First-principles data

| Compound | Space group | System | Theory | Remark | Calculated energy band gap [eV] | experimental value |
|---|---|---|---|---|---|---|
| Sc$_{2}$Ni$_{2}$Sn | P4/mbm, No. 127 | - | LDA (VWN) | - | 0.00 | - |
| WHfSi$_{2}$ | P$\bar{6}$m2, No. 187 | - | PW91 | - | 0.00 | - |
| Ni2GeSi | Pmn21 | -1% biaxial strain in the (010) plane | vdW-DF-C09 | - | 0.00 | - |
| PbHgS$_{2}$ | R$\bar{3}$m, No. 166 | under 2 GPa | LDA | - | 0.00 | - |
| CdZnW2O8 | P2 | +1.5% uniaxial strain along [010] | HSE06@PBE | - | 4.66 | - |
| AlB$_{2}$N$_{3}$ | Cmc2$_{1}$, No. 36 | - | PBE0@PBE | - | 6.26 | - |
| Li$_{2}$AuCl$_{3}$ | P$\bar{3}$m1, No. 164 | - | PBE+D3 | - | 1.35 | - |
| Ta$_{2}$NbGe$_{6}$ | C222, No. 21 | (010) in-plane biaxial strain of +3% | WC | - | 0.00 | - |
| Sb2Se5 | P21/c | - | r²SCAN | - | 1.32 | - |
| Lu2YSc3O9 | P3m1 | -3% biaxial strain in the (0001) plane | r²SCAN | - | 4.03 | - |
| Ba$_{2}$ScTaO$_{6}$ | Pmm2, No. 25 | uniaxial strain ε = -3% along [100] | B3LYP | - | 3.38 | unstrained Ba2ScTaO6 (Fm-3m): band gap 4.66 eV (powder, diffuse reflectance) |
| SbVAs2F2 | P-6m2 | - | LDA+U | - | 0.00 | - |
| Ga2SSeTe | - | sheet | PBE | - | 0.00 | - |
| GeBi$_{2}$Sb$_{2}$Se$_{7}$ | P3m1, No. 156 | (0001) in-plane biaxial strain of -1% | HSE06@PBE | doubtful: the step to a band edge, which was taken from another method's bands, may not hold here | 0.37 | - |
| 10H-SiC | P3m1 | - | PBEsol | - | 1.88 | SiC (6-layer polytype, P63mc): band gap 3.02 eV (an indirect gap, less the exciton's binding energy, at 4.2 K, by photoluminescence) |
| orthorhombic BaTiO$_{3}$ | - | - | HSE06 | - | 3.56 | BaTiO3 (perovskite): band gap 3.4 eV (thermal gap (electron-hole ionisation enthalpy), extrapolated to 0 K) |